Simulation summary

AlInGa4P4As2 [Cm] by DFT-HSE06 -> theoretical smallest valence-to-conduction band gap at the same k-point 2.144 eV
antiperovskite CdCNi3 [Pm-3m] by MACE-MPA-0 (machine-learned potential) -> arithmetic mean of the Voigt and Reuss shear moduli 64.13 GPa, E_Hill 171.4 GPa, elastic stiffness c11 275.4 GPa, elastic stiffness c12 123.8 GPa, elastic stiffness c44 57.35 GPa
Nb3MoO8 [C222], +1.5% strain along the [001] axis, no transverse cell relaxation by DFT-PBEsol -> mean nearest-neighbor separation 1.989 Å, smallest first-neighbour distance of oxygen 1.949 Å, largest O–ligand distance in the first coordination shell 2.172 Å
rocksalt InTe by PBEsol+D3 -> theoretical energy band gap 0.00 eV [observed: InTe (I4/mcm): band gap = 0.22 eV (polycrystal, optical absorption)]
Gd2RuMnO6 [Fm-3m] by DFT (LDA) -> mass density 8.710 g/cm^3, mean nearest-neighbor separation 2.015 Å, a-axis length 7.559 Å, average of the 12 shortest interatomic distances from the Gd site 2.673 Å
BiSbTe2 [P3m1] by PBE+D3(BJ) -> cell volume per atom 32.4 Å3/atom
Al4Zr2C5 [R-3m] by DFT (LDA) -> cell volume per atom 11.5 Å3/atom [observed: Al4Zr2C5 (R3m): volume = 11.86 Å³/atom (diffraction)]
SrZn2Ge2 [I4/mmm] by r2SCAN+rVV10 -> density of states within about 0.2 eV of the Fermi energy 0.181 states/eV per atom
Cr2OSI2 [Pmm2] by r2SCAN+rVV10 -> cell volume per atom 23.2 Å3/atom
ZrPt2NiGe4 [Pm], +1% uniaxial strain along [010] by PET-OMat-S (machine-learned potential) -> cell volume per atom 17.1 Å3/atom
BaLaBiCl8 [C2], [010] axis strained uniaxially by -1% by DFT-PBEsol -> a-axis length 8.616 Å, cell length b 12.47 Å, c lattice constant 5.385 Å, mass density 4.536 g/cm^3, mean nearest-neighbor separation 2.853 Å, smallest first-neighbour distance of lanthanum 2.838 Å
CsCl-type InRh [Pm-3m] by PET-MAD-S 1.6 (machine-learned potential) -> arithmetic mean of the Voigt and Reuss shear moduli 49.86 GPa, E_Hill 133.8 GPa, elastic stiffness c11 175.9 GPa, elastic stiffness c12 123.9 GPa, elastic stiffness c44 76.97 GPa, polycrystalline Poisson's ratio ν (Hill average) 0.342
PtS2, free-standing 2D crystal by DFT-HSE06 -> theoretical smallest valence-to-conduction band gap at the same k-point 2.849 eV
RbFeF4 [P4/mmm], +3% (001) biaxial strain by PBEsol+U -> largest local magnetic moment (spin contribution) 4.385 μ_B
Pb6Se5Te [P3m1] by DFT-PBE -> mass density 6.445 g/cm^3, mean nearest-neighbor separation 3.055 Å, a-axis length 5.304 Å, c lattice constant 18.67 Å, average of the 4 shortest interatomic distances from the Pb site 3.066 Å
ordered Sn0.6Si0.4 [R3m] by GFN1-xTB (tight binding) -> cell volume per atom 28.8 Å3/atom
cubic Laves phase HfZn2 by DFT-r2SCAN -> cell volume per atom 16.1 Å3/atom [observed: volume = 16.34 Å³/atom (diffraction)]
ScYAl2O6 [I-42m] by MACE-MPA-0 (machine-learned potential) -> E_form -3.32 eV per atom
FePt3Ni2 [Pmmm] by DFT-PBEsol -> net spin moment 0.92 μ_B/atom
Te-I, +0.75% (11-20) biaxial strain by PET-MAD-S 1.6+D3(BJ) (machine-learned potential) (remark: without LO-TO splitting) -> highest Γ-point phonon frequency 136 1/cm [observed: unstrained Te (P3221): highest zone-centre phonon = 141 cm⁻¹ (Raman at room temperature)]
B2 MgAg, under 6 GPa by DFT-PBEsol -> theoretical energy band gap 0.00 eV [observed: MgAg (Pm-3m) at ambient pressure: band gap = 0 eV (metallic, no gap)]
B2 RuAl by DFT (LDA) -> density of states within about 0.2 eV of the Fermi energy 0.778 states/eV per atom, avg. Fermi velocity vF 5.675 10⁵ m/s, polarization-averaged intraband plasma energy 7.869 eV, ρ × λ (directional average) 5.536 10⁻¹⁶ Ω m²
fluorite-type PtGa2 [Fm-3m] by DFT-PBE -> bulk modulus B0 110 GPa
HfMoN2 [P-6m2] by DFT-PBEsol (remark: without LO-TO splitting) -> highest Γ-point phonon frequency 611 1/cm
SrAl2ZrO6 [I-42m] by rSCAN -> conduction-band effective mass 1.28 m_0
TiAs [P63/mmc] by DFT (LDA) -> E_form -1.05 eV per atom
CoCu [R-3m] by DFT-PBE -> E_form 0.14 eV per atom
Ga2Al2NP3 [Cm] by GFN1-xTB (tight binding) -> arithmetic mean of the Voigt and Reuss shear moduli 39.57 GPa, E_Hill 100.7 GPa, highest Γ-point phonon frequency of the simulation cell 439.8 1/cm, E − E(C2 ordering) 4.170 meV per atom, polycrystalline Poisson's ratio ν (Hill average) 0.272, empirical-model Hv 5.976 GPa
ordered CuS0.5Se0.5 [P3m1] by PET-MAD-S 1.6 (machine-learned potential) -> lowest optical phonon frequency at Γ (imaginary shown as negative) 48.44 1/cm
ordered Sn0.25Si0.75 [C2/m] by HSE06@PBE -> theoretical smallest valence-to-conduction band gap at the same k-point 1.090 eV
B2 TiAu by DFT (LDA) -> net spin moment 0.00 μ_B/atom
ordered Hf0.25Ti0.75Si [P2_1/m], P21/m atomic arrangement with 40% mixed pairs by RPBE (remark: doubtful: it includes the strain energy of another functional's geometry) -> E_form -0.73 eV per atom